DFT results

Task: estimate the PBEsol result for a neutral As vacancy defect (Vac_As) in monoclinic ordered AlP0.5As0.5 [C2/m] (32-atom supercell).
Answer: DOS within ~0.4 eV of E_F 0.161 states/eV per atom

Task: estimate the SevenNet-0 (machine-learned potential) result for Sc6Zr2O [C2/m] (remark: doubtful: it relaxed to a cell whose proportions differ from the given one's by over 8%).
Answer: volume per atom 21.5 Å³/atom

Q: What does HSEsol give for the (100) surface plane of monoclinic CsAgBiCl6 [C2] (film thickness 3.6 Å) (remark: doubtful: the average over energy may be far from the value at the Fermi level itself, and can even change the other way)?
A: The DOS within ~0.2 eV of E_F is 0.626 states/eV per atom.

Q: What does PBEsol give for the (10-10) surface plane of hexagonal YZn2Ga [P63/mmc] (film thickness 7.4 Å)?
A: The work function φ is 3.14 eV.

Q: What does HISS give for the (001) surface plane of monoclinic V2W5 [C2/m] (film thickness 6.9 Å)?
A: The DOS within ~0.2 eV of E_F is 0.695 states/eV per atom.

Task: estimate the PBEsol result for the (10-10) surface of Hf3Pd2In3 [P-62m] (19.3 Å film).
Answer: work function φ 4.20 eV

Task: estimate the r²SCAN result for ZrSi2 [P21/m].
Answer: a-axis length 3.688 Å, b lattice parameter 3.668 Å, c-axis length 7.654 Å, mass per unit volume 4.871 g cm⁻³, avg. NN distance r_NN 2.570 Å and average distance between Zr and its 10 nearest neighbours 2.814 Å
In the lab, ZrSi2 (orthorhombic, Cmcm) shows a density of 4880 kg/m³.

Q: What does HSE06 give for the (010) surface of Ag2HgSiS3Se [Cm] (3.9 Å film)?
A: The surface formation energy is 0.35 J m⁻².

Q: What does r²SCAN give for the (110) surface plane of tetragonal Sc4Ru3Si [P4/mmm] (film thickness 6.9 Å)?
A: The work function φ is 4.25 eV.

Q: What does r²SCAN give for the (100) surface plane of orthorhombic Sr2Cu2Zn [Immm] (film thickness 4.2 Å) (remark: doubtful)?
A: The DOS within ~0.2 eV of E_F is 0.489 states/eV per atom.

Q: What does PET-OMat-S (machine-learned potential) give for the (11-20) surface plane of hexagonal Zr2TiN [P63/mmc] (film thickness 4.8 Å)?
A: The surface formation energy is 1.75 J m⁻².

Task: estimate the r2SCAN+rVV10 result for orthorhombic Ti2CoNiSi2 [Pmc21] (remark: doubtful: it includes the strain energy of another functional's geometry).
Answer: formation energy -0.82 eV/atom

Task: estimate the r2SCAN+D3(BJ) result for rhombohedral Bi2S2Te [R3m].
Answer: a-axis length 4.133 Å and c-axis length 29.16 Å

Task: estimate the HSE06 result for tetragonal Ti5Cr3N8 [P4mm].
Answer: highest spin magnetic moment among all atomic sites 2.490 μ_B

Task: estimate the PBEsol result for Ru substituting for Fe in FeCo2 [P-3m1] (1 in 12).
Answer: substitution energy E_sub 0.82 eV

Task: estimate the r2SCAN+rVV10 result for orthorhombic Co5PdNi6 [Cmmm].
Answer: DOS within ~0.4 eV of E_F 0.872 states/eV per atom, spin polarization near the Fermi level -69.54 % and highest spin magnetic moment among all atomic sites 2.078 μ_B

Task: estimate the PBEsol result for the (100) surface plane of tetragonal MnNi3 [I4/mmm] (film thickness 5.3 Å).
Answer: theoretical band-gap energy 0.00 eV
In experiments on bulk MnNi3 (ordered fcc, Pm-3m), the band gap is 0 eV (metallic, no gap).

Q: What does r²SCAN give for cubic PuAs [Fm-3m]?
A: The DOS within ~0.2 eV of E_F is 1.840 states/eV per atom, the average electron speed at the Fermi level is 1.158 10⁵ m/s, the spin polarization near the Fermi level is 97.57 % and the highest spin magnetic moment among all atomic sites is 4.978 μ_B.
In experiments on it, the ordered moment is 0.67 μB (for Pu).

Q: What does LDA give for the (001) surface plane of tetragonal ordered LaP0.2Sb0.8 [I4/mmm] (film thickness 15.9 Å)?
A: The theoretical band-gap energy is 0.00 eV.

Q: What does AM05 give for PbSiO3 [Pm-3m]?
A: The K_0 is 224 GPa.
When PbSiO3 (P2/c) is measured, the bulk modulus is 52 GPa (synchrotron X-ray diffraction in a diamond anvil cell with helium).

Q: What does HSE06 give for Sn3SiO8 [P3m1]?
A: The mass per unit volume is 2.832 g cm⁻³, the avg. NN distance r_NN is 1.776 Å, the a-axis length is 5.924 Å, the c-axis length is 9.884 Å, the average distance between Si and its 4 nearest neighbours is 1.626 Å and the average distance between Sn and its 4 nearest neighbours is 1.899 Å.

Q: What does optB88-vdW give for kotulskite (PdTe) [P63/mmc]?
A: The DOS within ~0.4 eV of E_F is 0.513 states/eV per atom.

Q: What does WC give for the (010) surface plane of orthorhombic Ag2CuZn3 [Cmmm] (film thickness 6.3 Å)?
A: The theoretical band-gap energy is 0.00 eV.

Task: estimate the HSEsol+SOC result for the (110) surface of Pb6S5Te [P2/m] (11.0 Å film) (remark: doubtful: it includes the strain energy of another functional's geometry).
Answer: surface formation energy 0.31 J m⁻²

Task: estimate the PBEsol result for monoclinic ordered Mg0.5Hg0.5Cu4P2 [C2/m].
Answer: volume per atom 14.3 Å³/atom

Q: What does r²SCAN give for the (010) surface of Au2SnBi2 [P21/m] (6.5 Å film) (remark: doubtful)?
A: The DOS within ~0.2 eV of E_F is 0.236 states/eV per atom.

Q: What does LDA give for neutral antisite Mg on the Y sublattice (Mg_Y) in rhombohedral Mg5Y [R32] (24-atom supercell)?
A: The DOS within ~0.4 eV of E_F is 0.546 states/eV per atom.

Task: estimate the Stillinger-Weber (force field) result for monoclinic ordered Hg0.5Zn0.5S0.5Se0.5 [Cm].
Answer: K_0 70 GPa

Task: estimate the BEEF-vdW result for the (10-10) surface plane of hexagonal FeAl6Si2 [P-62m] (film thickness 5.8 Å).
Answer: DOS within ~0.2 eV of E_F 0.461 states/eV per atom, spin polarization near the Fermi level -19.68 % and highest spin magnetic moment among all atomic sites 0.772 μ_B

Task: estimate the HSE06 result for a neutral C vacancy defect (Va_C) in rhombohedral NbV2C2 [R-3m] (35-atom supercell, referenced to the pure elements) (remark: doubtful: it includes the strain energy of another functional's geometry).
Answer: energy of formation 1.47 eV

Q: What does evGW0@r2SCAN give for Zr-site Hf (Hf_Zr) in orthorhombic PbZrO3 [Pbam] (sublattice concentration 1/8)?
A: The theoretical widest DOS gap near the Fermi level E_F is 3.807 eV and the theoretical electronic gap between occupied and empty levels is 3.807 eV.

Task: estimate the AM05 result for a neutral Cu vacancy defect (Vac_Cu) in tetragonal Ba2Sr2Cu [P4/mmm] (30-atom supercell).
Answer: DOS within ~0.4 eV of E_F 1.002 states/eV per atom